First-principles data

## sodium lithium antimonide Na2LiSb in P6_3mc
DFT-LDA results
bulk modulus B: 21 GPa

## mercury telluride HgTe, (110) slab, about 14 Å thick
GGA-PBE results
electron affinity (EA): 4.66 eV

## Zn5S3Se2 in C2
DFT-LDA results
remark: doubtful: it includes the strain energy of another functional's geometry
ΔHf: -0.83 eV atom⁻¹

## intermetallic MgHg2 in I4/mmm, neutral H in an interstitial position, 27-atom cell
GGA-PBE results
maximum atomic displacement in the host lattice: 0.317 Å

## GeBi2Te4 in R-3m, two-dimensional (2D) nanosheet, 2 layers
DFT-LDA results
cleaving energy: 0.36 J m-2

## cadmium mercury sulfide CdHgS2 in R3m, (11-20) slab, 4.2 Å film
HSE results
ionisation energy: 6.38 eV

## Hf2ZrS2Se4 in Cm, N substituting for Se (site 4 of 4), 1 in 12
optB88-vdW results
calculated widest gap in the density of states around EF: 0.840 eV
calculated occupied-unoccupied gap: 0.000 eV

## In3Ga2P2As3 in R3m
r2SCAN+D4 results
remark: doubtful: the gap is so narrow that the bands may be inverted
electron effective mass m*: 0.04 m0

## BaS2 in C2/c
DFT-LDA results
electron effective mass m*: 0.36 m0

## vacancy-ordered double perovskite Cs2SnCl6 in Fm-3m
MACE-MPA-0 (machine-learned potential) results
cell volume per atom: 34.6 Å³ per atom
experiment: volume = 30.97 Å³/atom (diffraction)

## InGaSSe, two-dimensional (2D) nanosheet
HSE results
remark: doubtful
electron affinity (EA): 3.49 eV

## PtPdTe2Se2 in Pm
PBE+D3(BJ) results
cell volume per atom: 21.5 Å³ per atom

## intermetallic RuNiAl2 in P4/mmm, (110) slab, 8.4 Å film
GGA-PBEsol results
mean density of states in a window of roughly ±0.2 eV centred on EF: 0.544 states/eV per atom

## Ge7C in P3m1
DFT-LDA results
mean density of states in a window of roughly ±0.4 eV centred on EF: 0.140 states/eV per atom

## ferrite (Fe), (001) slab, 9.9 Å film
GGA-PBE results
mean density of states in a window of roughly ±0.2 eV centred on EF: 1.115 states/eV per atom
spin polarization near the Fermi level: -18.31 %
highest spin magnetic moment among all atomic sites: 2.937 μB

## ScAl5N6 in Cm, neutral N vacancy (site 1 of 6), 36-atom cell, from the pure elements
GGA-PBE results
remark: doubtful: it includes the strain energy of another functional's geometry
ΔEf: 5.27 eV

## In4AlGa3As4Sb4 in R3m
PET-MAD-S 1.6 (machine-learned potential) results
bulk modulus B: 52 GPa

## LiFeAs in P4/nmm, (100) surface, 7.6 Å film
GGA-PBEsol results
remark: doubtful: it includes the strain energy of another functional's geometry
γ_surf: 1.37 J m-2

## magnesium cadmium zinc sulfide MgCd2Zn2S5 in Cm, neutral Zn-on-Cd antisite (site 2 of 2), 30-atom cell
GGA-PBEsol results
avg. 1NN radial relaxation around the defect (+ outward, − inward): -0.163 Å
maximum atomic displacement in the host lattice: 0.164 Å

## beta-Ga2O3, (100) slab, 11.8 Å film
DFT-LDA results
⟨dNN⟩: 1.851 Å
extent of the slab's atomic coordinates along the surface normal: 9.951 Å
smallest interatomic separation: 1.816 Å

## zinc-blende CdO, (110) slab, 7.3 Å film
PBE+D3(BJ) results
calculated VBM–CBM gap: 0.65 eV
experiment: bulk CdO (Fm-3m): optical gap = 2.5 eV

## 2H-SiC in P63mc, (11-20) surface, 9.2 Å film, hydrogen-capped
MS2 results
remark: doubtful: it includes the strain energy of another functional's geometry
surface energy γ relative to the bulk crystal and gas-phase H2: -0.159 J m-2

## GaTeCl in Pnnm, two-dimensional (2D) nanosheet, 2 layers
HSE06+D3(BJ)-ATM results
ionisation energy: 7.12 eV

## Pb2SnSe2Te in Imm2
GGA-PBEsol results
lowest optical phonon frequency at Γ (imaginary shown as negative): -50.19 cm^-1

## indium nitride InN, (110) slab, about 8 Å thick, with Ga for the outermost In
HSE results
calculated VBM–CBM gap: 0.00 eV

## intermetallic TiTaAl2 in P2/m, Cd-on-Al substitution (next to 6 Al, 2 Ta and 4 Ti), 1 in 18
GGA-PBE results
substitution energy: 0.91 eV

## InGaBi2 in P3m1, (11-20) surface, 9.4 Å film
PBE+D3 results
ionisation energy: 4.35 eV

## AuAg9In2 in P4/mmm, neutral In-on-Ag antisite (site 2 of 4), 24-atom cell, from the pure elements
MACE-MPA-0 (machine-learned potential) results
ΔEf: 0.22 eV

## V2CN in P4/mmm, (110) surface, 8.3 Å film
r²SCAN results
vacuum work function: 3.96 eV

## W3MoSe6Te2 in Pm
r2SCAN+D3(BJ) results
crystallographic density Dx: 8.708 g/cm^3
⟨dNN⟩: 2.559 Å
lattice constant a: 5.807 Å
length of lattice vector b: 3.359 Å
unit-cell parameter c: 13.46 Å
∠(a, c) of the conventional cell: 90.83 deg

## tausonite (SrTiO3), Ga-on-Ti substitution, 1 in 8
GGA-PBE results
substitution energy: 5.69 eV

## Ge3Si4 in Imm2, P-on-Si substitution (site 6 of 8), 1 in 16
DFT-LDA results
substitution energy: 0.22 eV